DFT results

When BeSiO$_3$ in #73 is calculated with r²SCAN, the computed band gap is 6.46 eV.
When MnO(OH) in #43 is calculated with r²SCAN+U, the computed band gap is 1.63 eV.
When CuAuBr$_4$ (copper gold bromide) in #2 is calculated with HSE06, the computed band gap is 1.22 eV.
When CsK$_3$B$_{12}$H$_{32}$ in #25 is calculated with G0W0 with spin-orbit coupling, the computed band gap is 8.76 eV.
When YAl$_2$As (yttrium aluminum arsenide) in #123 is calculated with r²SCAN, the computed band gap is 0.00 eV.
We ran HSE06 with spin-orbit coupling on PbAl$_2$Te$_4$ (lead aluminum telluride) in #66 and found that its computed band gap is 1.39 eV.
We ran HSE06 on Cs$_3$Lu$_2$Mg$_2$Cl$_{13}$ (cesium lutetium magnesium chloride) in #5 and found that its computed band gap is 6.33 eV.
When KSrTaTcO$_6$ in #216 is calculated with r²SCAN+rVV10, the computed band gap is 0.40 eV.
When ScP$_3$O$_9$ in #9 is calculated with DD-r²SCANH, the computed band gap is 10.12 eV.
We ran HSE06 on SrMgGe (strontium magnesium germanide) in #62 and found that its computed band gap is 0.37 eV.
We ran r²SCAN on Li$_4$NdPt$_4$ intermetallic in #87 (remark: 4f levels left out) and found that its computed band gap is 0.00 eV.
When RbTlO (rubidium thallium oxide) in #12 is calculated with HSE06, the computed band gap is 1.96 eV.
We ran HSE06 on S2O7I6Cl4 in P1 and found that its computed band gap is 2.41 eV.
We ran r²SCAN+U on Ba$_3$Fe$_4$MoO$_{12}$ (barium iron molybdenum oxide) in #5 and found that its computed band gap is 3.50 eV.
When Cs$_5$TlTe$_2$S in #38 is calculated with HSE06, the computed band gap is 2.22 eV.
When SiIBr$_2$ in #12 is calculated with HSE06, the computed band gap is 4.31 eV.
When UO$_3$ (uranium oxide) in #19 is calculated with r²SCAN, the computed band gap is 2.29 eV. In experiments on UO3 (Pm-3m), the band gap is 2.17 eV (experimental value quoted from Idriss).
We ran HSE06 on YZrI$_6$ (yttrium zirconium iodide) in #155 and found that its computed band gap is 1.65 eV.
We ran r²SCAN+rVV10 on CsKGe$_2$Cl$_6$ in #225 and found that its computed band gap is 0.76 eV.
When PaIrIn intermetallic in #189 is calculated with r²SCAN, the computed band gap is 0.00 eV.
We ran HSE06 on CsIF$_4$ in #140 and found that its computed band gap is 4.76 eV.
When CsAuO$_2$ (cesium gold oxide) in #141 is calculated with DD-r²SCANH with spin-orbit coupling, the computed band gap is 5.14 eV.
We ran r²SCAN+rVV10 on Cs2CdSe2 in Ibam and found that its computed band gap is 2.48 eV.
We ran r²SCAN+U on Ba$_{11}$Co$_4$O$_{20}$ (barium cobalt oxide) in #89 and found that its computed band gap is 0.00 eV.